DFT-PBEsol predicts that K1 Na1 O4 P1 Tl1 (space group I-4, #82) has a volume of 15.7 Å³ per atom. SevenNet-l3i5 (machine-learned potential) gives SnPtO4 (space group Cmmm) (+0.75% biaxial strain in the (100) plane) a volume of 12.2 Å³ per atom. MVS predicts that Hf5Ge3 (hafnium germanide) (space group P6_3/mcm, #193) (at 16 GPa) has a calculated band gap of 0.00 eV. As measured, Hf5Ge3 (P63/mcm) at ambient pressure has a band gap of 0 eV (metallic, no gap). B3PW91 gives La1 O1 S1 (space group Cmce, #64) a volume of 19.5 Å³ per atom. Experimentally, it has a volume of 19.43 Å³/atom (diffraction). DFT-PBEsol gives NaLaTa2O6 (space group Fm-3m) a lattice constant a of 7.984 Å, a density of 8.090 g/cm³ and a mean distance to the nearest neighbour of 2.161 Å. DFT-PBEsol predicts that SrZn5Bi4 (space group P-3m1) has a density of states within about 0.2 eV of the Fermi level of 0.255 states/eV per atom. DFT (r2SCAN) gives TaV2Si6 (tantalum vanadium silicide) (space group C222, #21) (-1.5% biaxial strain in the (001) plane) a longest distance from Ta to its first shell of neighbours of 2.661 Å and a strain normal to the (001) plane of 0.546 %. DFT-PBEsol gives the Pt-Cu-Al compound Pt5Cu2Al7 (space group Cmmm, #65) a density of states within about 0.4 eV of the Fermi level of 0.243 states/eV per atom. DFT (r2SCAN) predicts that Al2 Co1 Hf2 Ir2 Ni1 (space group P-4m2, #115) (+1% uniaxial strain along [100]) has a volume of 14.8 Å³ per atom. SCAN predicts that BeO (beryllium oxide) (space group P4_2/mnm, #136) (+1% biaxial strain in the (100) plane) has a mean electron effective mass of 0.57 electron masses. SevenNet-l3i5 (machine-learned potential) gives NaAg3HfTe4 (space group P-43m) a bulk modulus of 28 GPa. PBEsol+DMFT predicts that Y6NiGe2 (yttrium nickel germanide) (space group P-62m, #189) has a largest lasting moment of a d shell in the paramagnet of 0.071 μB, a largest instantaneous moment of a d shell of 1.047 μB and a mass enhancement of the quasiparticles of 1.030.